SnSi5C6 [P3m1, No. 156], -1.5% biaxial strain parallel to (10-10) by GGA-PBEsol → cell volume per atom 11.0 Å³ per atom
Co3HgC [Pm-3m] by optB88-vdW (remark: doubtful: it includes the strain energy of another functional's geometry) → formation energy from the elements 0.10 eV atom⁻¹
SrAl2HfO6 [R32, No. 155] by rVV10 → conduction-band effective mass 0.64 mₑ
MoCo [P4/mmm] by MACE-MPA-0 (machine-learned potential) → formation energy from the elements 0.14 eV atom⁻¹
ThCN [C2/m], +1% biaxial strain in the (100) plane by r²SCAN → calculated band gap E_g 2.04 eV
TiRuO4 [Cmmm, No. 65], +3.6% [001]/[010] shear strain by GGA-PBE → average DOS within approximately ±0.2 eV of the Fermi level 0.685 states/eV per atom
Cd2LiGe [F-43m, No. 216], at 1.5 GPa by GGA-PBEsol → average DOS within approximately ±0.2 eV of the Fermi level 0.402 states/eV per atom, mean carrier speed at the Fermi energy 9.208 10⁵ m/s
fcc Co, FM state by GGA-PBE → total magnetic moment per atom 1.62 Bohr magnetons per atom [lab value: Co (fcc, Fm-3m): saturation moment per atom 1.7 μB (bulk phase value)]
Sn6GeSi3 [Cm] by revPBE (remark: doubtful) → average DOS within approximately ±0.2 eV of the Fermi level 0.043 states/eV per atom
CuSnO2 [P4mm, No. 99] by LDA → cell volume per atom 14.6 Å³ per atom
Zr3Ag [Pm-3m, No. 221], -0.5% biaxial strain parallel to (001) by revPBE → cell volume per atom 21.6 Å³ per atom [lab value: unstrained Zr3Ag (P4/mmm): volume 20.78 Å³/atom (diffraction)]
RuCo3Si8 [Cmmm, No. 65], -1.5% biaxial strain parallel to (001) by GGA-PBEsol → cell parameter a 7.463 Å, unit-cell parameter b 10.78 Å, cell length c 3.846 Å, crystal density 5.394 g/cc, average nearest-neighbour interatomic distance 2.293 Å, shortest Ru–neighbor distance in the first coordination shell 2.397 Å
Ca3HgCu2O6 [P2/m, No. 10] by SevenNet-0 (machine-learned potential) → formation energy from the elements -1.66 eV atom⁻¹
VPt2Si3 [Pmc21], +2.4% biaxial strain in the (001) plane by r²SCAN → first-shell Si bond distance (max.) 3.050 Å, out-of-plane strain ε_⊥ for the (001) orientation -1.422 %
InAl2 [Cmcm] by PET-MAD-S 1.6 (machine-learned potential) → lowest ω_opt(Γ) (< 0 if imaginary) 42.55 cm-1
In4AlP3As2 [R3m] by PET-OMat-S (machine-learned potential) → VRH shear modulus G 30.17 GPa, VRH Young's modulus 76.95 GPa, C11 102.1 GPa, C12 37.05 GPa, C13 30.45 GPa, C33 113.5 GPa
HfWO5 [Pmm2, No. 25], (001) plane strained biaxially by +2%, remaining dimensions unchanged by r²SCAN → energy relative to the unstrained structure 15.87 meV/atom, half-trace of the in-plane stress tensor (compression negative) 8.972 GPa
YSc2In2N5 [Immm, No. 71], +1.6% biaxial strain parallel to (001) by GGA-PBE (remark: doubtful) → static k value 90.8
AgIn [P-3m1, No. 164], +3% biaxial strain parallel to (0001) by r²SCAN → cell parameter a 3.300 Å, cell length c 9.256 Å, crystal density 8.472 g/cc, average nearest-neighbour interatomic distance 2.895 Å, shortest Ag–neighbor distance in the first coordination shell 2.837 Å, first-shell Ag bond distance (max.) 3.300 Å
SnGeSi2O8 [Cmmm], at 15 GPa by GGA-PBEsol → cell volume per atom 8.8 Å³ per atom
ZrS2, two-dimensional crystal, uniaxially strained by +0.75% along a shortest lattice vector by LDA (remark: without LO-TO splitting) → ω_max(Γ) 348 cm-1
RbGaO2 [Fd-3m, No. 227], +2% biaxial strain parallel to (001) by LDA → energy relative to the unstrained structure 1.666 meV/atom, half-trace of the in-plane stress tensor (compression negative) 0.771 GPa
RbSn3VO9 [P-6c2, No. 188] by PBE+U → cell volume per atom 18.4 Å³ per atom
Nb4CN3 [P-3m1, No. 164], -0.8% biaxial strain parallel to (11-20) by GGA-PBEsol → cell parameter a 2.970 Å, cell length c 10.85 Å, crystal density 8.472 g/cc, average nearest-neighbour interatomic distance 2.169 Å, shortest Nb–neighbor distance in the first coordination shell 2.165 Å, first-shell Nb bond distance (max.) 2.228 Å